First-principles data

Rb2Cs2OAt2 [#139] / PBEsol / cell volume per atom: 43 Å^3/atom
Sn3ZnO4 [Amm2], -3% biaxial strain in the (001) plane / MACE-MPA-0+D3(BJ) (machine-learned potential) / cell volume per atom: 18 Å^3/atom
Ta2NbWRu2 [Cmmm], at 20 GPa / HSE06 / cell volume per atom: 15 Å^3/atom
Al2In6O [#225] / HSE03 / cell volume per atom: 23 Å^3/atom
ZnGaAlSO3 [P1] / HISS / cell volume per atom: 14 Å^3/atom
MoWSe4 [#8] / rVV10 / cell volume per atom: 21 Å^3/atom
MgTe [#216] / AFQMC / cell volume per atom: 33 Å^3/atom; vs expt.: MgTe (P63mc): volume = 32.42 Å³/atom (diffraction)
Ga4GeSb2Se [#121] / r2SCAN / cell volume per atom: 26 Å^3/atom
ZnSr2PAs [#36] / HSEsol / cell volume per atom: 25 Å^3/atom
NbTa2Li3O9 [#65] / r2SCAN / cell volume per atom: 12 Å^3/atom
Ga2ZnHf [#123] / MACE-MPA-0 (machine-learned potential) / cell volume per atom: 17 Å^3/atom
MgCdZn3S5 [R3m], +2% biaxial strain in the (0001) plane / PET-OMat-S (machine-learned potential) / cell volume per atom: 22 Å^3/atom
PbMgSe2 [#31] / HSE06 / cell volume per atom: 27 Å^3/atom
ZrS2 [#12] / rVV10 / cell volume per atom: 23 Å^3/atom
CaBaSe2 [#166] / HSE06 / cell volume per atom: 31 Å^3/atom
chalcopyrite InCuTe2, -3% uniaxial strain along [100] / PBEsol / cell volume per atom: 29 Å^3/atom; vs expt.: unstrained InCuTe2 (I-42d): volume = 29.33 Å³/atom (diffraction)